Computed values

At the PBEsol level, a (11-20) slab of AlBAs2 (film thickness ~9 Å, {110}-oriented with respect to the parent cubic axes, P in place of the outermost As) shows an ionization energy of 5.00 eV.
According to PBEsol+D3(BJ), the (11-20) ordered Sn0.5Ge0.5 surface (space group P3m1, #156) (6.5 Å layer with hydrogen surface passivation) has an ionization energy of 4.64 eV.
At the revTPSS level, the (010) orthorhombic CsPbBr3 surface (4.5 Å slab) shows an ionization energy of 6.38 eV. As measured, CsPbBr3 (orthorhombic perovskite, Pnma) has an ionisation energy of 6.53 eV (film, UPS with fitted band onset).
At the PBE level, the (010) surface of Lu2Sc3N5 (space group Immm) (4.6 Å film) shows an ionization energy of 3.18 eV.
At the HSE03 level, the (001) surface of GeSiO4 (space group P2/c) (9.3 Å film) shows an ionization energy of 8.61 eV.
At the r2SCAN level, the (0001) surface of Sc2O3 (space group R-3c) (4.8 Å film) shows an ionization energy of 4.08 eV.
At the PBE0@PBE level, the (001) surface of Al2Si2O7 (space group C2/c) (4.4 Å film) shows an ionization energy of 7.92 eV.
At the PBEsol level, the (0001) Rh2O3 surface (space group R-3c, #167) (18.7 Å slab) shows an ionization energy of 5.00 eV.